In$_{2}$Te(1 0 0) slab (No. 63), 4.3 Å thick film by SCAN+rVV10 (remark: doubtful: it includes the strain energy of another functional's geometry) -> surface formation energy 0.4 J/m²
Hf2ZrTl6Ga3 (Fmmm) by DFT (PBEsol) -> polycrystalline longitudinal sound velocity 3.349 km s⁻¹, transverse elastic wave velocity in the polycrystal 1.808 km s⁻¹, elastic-constant Debye temperature T$_{D}$ 217.2 K
tantalum pentoxide (Ta$_{2}$O$_{5}$) (No. 59) by DD-PBE0 -> computed maximum gap around the Fermi energy 4.183 eV, computed E$_{gap}$ (HOMO-LUMO) 4.183 eV [observed: Ta2O5 (phase not stated): band gap 4.0 eV (n-type)]
silver aluminum sulfide (AgAlS$_{2}$) (No. 156), Sb incorporated on the Ag sublattice, 1 in every 9 substituted by DFT (PBEsol) (remark: doubtful: the moment doesn't fit the electron count, so bands are partly filled on this k-mesh) -> total spin magnetic moment of the cell 1.34 Bohr magnetons, largest on-site spin moment 0.219 Bohr magnetons
monoclinic manganese metagermanate, Bi incorporated on the Ge sublattice, 1 in every 8 substituted by AM05 (remark: not the ground state) -> total spin magnetic moment of the cell 39 Bohr magnetons, largest on-site spin moment 4.471 Bohr magnetons
Ta$_{2}$Mo$_{2}$S$_{7}$Te (No. 156) by DFT-LDA -> density of states within about 0.4 eV of the Fermi energy 0.408 states/eV per atom
LuHCl, O incorporated on the H sublattice in a sheet, 1 in every 8 substituted by HSE12 (remark: doubtful) -> workfunction 3.8 eV
GeCu$_{2}$O$_{4}$ (No. 70) by DFT-LDA (remark: not the ground state) -> density of states within about 0.4 eV of the Fermi energy 0.498 states/eV per atom, spin polarization around the Fermi energy -0.11 %, largest on-site spin moment 0.046 Bohr magnetons [observed: GeCu2O4 (I41/amd): ordered moment 0.89 μB (for Cu, roughly, at 2 K, by neutron diffraction, on a powder)]
NbV$_{4}$Fe$_{5}$ (No. 123), Co incorporated on the Fe sublattice (14-fold site), 1 in every 20 substituted by DFT (PBEsol) -> density of states within about 0.4 eV of the Fermi energy 1.107 states/eV per atom, spin polarization around the Fermi energy 28.69 %, total spin magnetic moment of the cell 7.405 Bohr magnetons, largest on-site spin moment 1.162 Bohr magnetons
Al$_{3}$PSb$_{2}$ (No. 156), neutral vacancy on the Sb sublattice (site 2 of 4), 36-atom supercell, elemental reference states by DFT (PBEsol) -> E$_{f}$ 2.9 eV
BaNiSe$_{2}$O$_{8}$ (No. 148), neutral O interstitial, 36-atom supercell, elemental reference states by DFT (PBEsol) -> E$_{f}$ 2.1 eV
Ti$_{6}$AlCdP (No. 190) by PET-OMat-S (machine-learned potential) -> E$_{form}$ -0.4 eV atom⁻¹
Hf$_{9}$Re$_{4}$O$_{3}$ (No. 194), neutral N interstitial, 32 atoms per supercell by DFT (PBEsol) (remark: doubtful: a label or description may not fit the structure that was computed) -> density of states within about 0.4 eV of the Fermi energy 0.598 states/eV per atom
rutile VO2 (P42/mnm) by WC -> density of states within about 0.4 eV of the Fermi energy 0.558 states/eV per atom, spin polarization around the Fermi energy 75.91 %, largest on-site spin moment 0.905 Bohr magnetons
Y$_{8}$CoIr$_{3}$Pd$_{2}$ (No. 6) by HSE06 hybrid DFT -> computed E$_{gap}$ 0.0 eV
4Ha-tantalum diselenide, O incorporated on the Se sublattice (site 3 of 4), with 3.12% oxygen by HSE06+D3(BJ) (remark: doubtful: the cells may differ in a second way, such as a distortion that only some of them made, so their differences needn't come from the stated change) -> density of states within about 0.4 eV of the Fermi energy 0.484 states/eV per atom
VW$_{2}$CN$_{2}$ (No. 187), neutral N-on-C antisite defect, 24 atoms per supercell by r2SCAN meta-GGA -> average outward displacement of the defect's nearest neighbors 0.006 angstrom, displacement d$_{max}$ of the most displaced host atom 0.009 angstrom
IrB (P-6m2), (11-20) surface, 7.5 Å film by r²SCAN+SOC -> surface formation energy 2.3 J/m²
Heusler NbNi$_{2}$Ga, Hf incorporated on the Nb sublattice, 1 in every 8 substituted by DFT (PBEsol) -> substitutional energy -0.9 eV
BaSn$_{2}$Te$_{3}$ (No. 26) by PET-MAD-S 1.6 (machine-learned potential) -> mean atomic volume 36 A^3/atom
MgIn$_{2}$VO$_{6}$ (No. 146), neutral Mg-on-In antisite defect (site 2 of 2), 40 atoms per supercell by HSE06 hybrid DFT -> density of states within about 0.4 eV of the Fermi energy 0.000 states/eV per atom, total spin magnetic moment of the cell 3 Bohr magnetons, largest on-site spin moment 0.825 Bohr magnetons
MgCd$_{2}$SSe$_{2}$(0 1 0) slab (No. 36), 10.9 Å thick film by HISS -> computed E$_{g}$^dir 3.016 eV
YScGa(1 0 0) slab (No. 62), 7.6 Å thick film by r²SCAN+SOC -> valence band maximum below the vacuum level 3.9 eV
RuInO4 (P2/c), (001) surface, 7.8 Å film by HSE06 hybrid DFT (remark: not the ground state) -> average nearest-neighbor distance ⟨d$_{NN}$⟩ 1.893 angstrom, distance between the top and bottom atomic planes of the slab 6.789 angstrom, minimum atomic pair distance r$_{min}$ 1.774 angstrom
Ni3In4 (C2/m) by HSE06 hybrid DFT -> computed E$_{gap}$ 0.0 eV
Zn$_{6}$S$_{2}$Se$_{3}$Te (No. 115) by HSE06 hybrid DFT -> computed maximum gap around the Fermi energy 2.034 eV, computed E$_{gap}$ (HOMO-LUMO) 2.034 eV
MgLa$_{2}$Pt$_{3}$Sn$_{4}$ (No. 21), Zn incorporated on the Sn sublattice (site 3 of 3), 1 in every 12 substituted by DFT (PBEsol) (remark: doubtful) -> substitutional energy 0.9 eV
Pt$_{3}$Se$_{4}$Te$_{2}$, vanadium incorporated on the Pt sublattice (next to 3 Se and 3 Te) in a sheet, 1 in every 9 substituted by r2SCAN meta-GGA (remark: doubtful) -> valence band maximum below the vacuum level 5.1 eV
Ba5O4 (I4/m), (100) surface, 8.7 Å film by r2SCAN meta-GGA -> average nearest-neighbor distance ⟨d$_{NN}$⟩ 2.464 angstrom, distance between the top and bottom atomic planes of the slab 8.166 angstrom, minimum atomic pair distance r$_{min}$ 2.330 angstrom
Pd2P (Cmc21), Te substituting for P (9-fold site), 25% Te by DFT (PBEsol) -> density of states within about 0.4 eV of the Fermi energy 0.356 states/eV per atom
LaYMg$_{5}$Cd (No. 123) by GAM -> density of states within about 0.4 eV of the Fermi energy 0.671 states/eV per atom, energy of mixing ΔE$_{mix}$ (reference states: LaYCd$_{6}$ and LaYMg$_{6}$, both in space group P4/mmm) 12.20 meV per atom
CaCoSb$_{2}$, (101) slab, film thickness ~8 Å, plane indexed on the ordered lattice, Bi replacing the outermost Sb atoms by r2SCAN meta-GGA (remark: doubtful) -> workfunction 4.2 eV